First-principles data

Crystal; Space group; Case; Method; Remark; Result; lab value
Pb3Bi2Se6; R-3m; -; r²SCAN+rVV10; -; "mass density 7.892 g/cc; mean NN distance 2.979 Å; a 4.243 Å; c-axis length 61.28 Å; average distance from the Pb site to its 6 nearest neighbors 3.050 Å"; -
Ge2CdS2Te; P3m1; -; PET-OMAD-S (machine-learned potential); -; softest optical mode frequency at q = 0 (negative if unstable) 36.08 1/cm; -
Mg2BiAsP2; P1; -; SCAN+rVV10; doubtful: the cell and its end members may not have kept one structure; mixing enthalpy with respect to C2 Mg2AsP3 and C2 Mg2Bi3As 37.60 meV per atom; -
CoRh2Au; I-4m2; -; r²SCAN; -; "mass density 13.46 g/cc; mean NN distance 2.697 Å; a 3.815 Å; c-axis length 7.831 Å; average distance from the Au site to its 12 nearest neighbors 2.721 Å"; -
Ti6Nb3NiPd2; Cmmm; +3.38% shear strain between [100] and [001]; PET-OMat-S (machine-learned potential); -; "energy difference ΔE with respect to the unstrained lattice 3.189 meV per atom; σ_shear 1.834 GPa"; -
CdIn4P4Se; R3m; +3.6% shear strain between [1-100] and [11-20]; r²SCAN; -; "energy difference ΔE with respect to the unstrained lattice 3.585 meV per atom; σ_shear 1.212 GPa"; -
MgSn5; P-62m; -; r²SCAN; -; E_f 0.15 eV/atom; -
ilmenite-type lithium niobate; -; -; PBE0-1/3; -; calculated energy gap 7.05 eV; LiNbO3 (R3c): optical gap = 3.81 eV (optical absorption)
CaHOF; R3m; +0.8% biaxial strain in the (0001) plane; r²SCAN+D4; -; "softest optical mode frequency at q = 0 (negative if unstable) 241.6 1/cm; direction-averaged optical dielectric constant 2.176; mean long-wavelength refractive index 1.475; refractive index difference ne − no -0.056"; -
Sn3Pb5O12; P1; -; r²SCAN; doubtful; total (electronic + ionic) dielectric constant 23.8; -
WNi6Zn; P4/mmm; +2% biaxial strain in the (001) plane, other dimensions held; HSE06; -; calculated energy gap 0.00 eV; -
LaCuSeTe; R-3m; -; SevenNet-l3i5 (machine-learned potential); -; "shear modulus (VRH average) 5.21 GPa; Young's modulus E in the Hill approximation 15.11 GPa; elastic tensor component C11 70.95 GPa; elastic tensor component C12 44.17 GPa; elastic tensor component C13 39.75 GPa; elastic tensor component C33 62.80 GPa"; -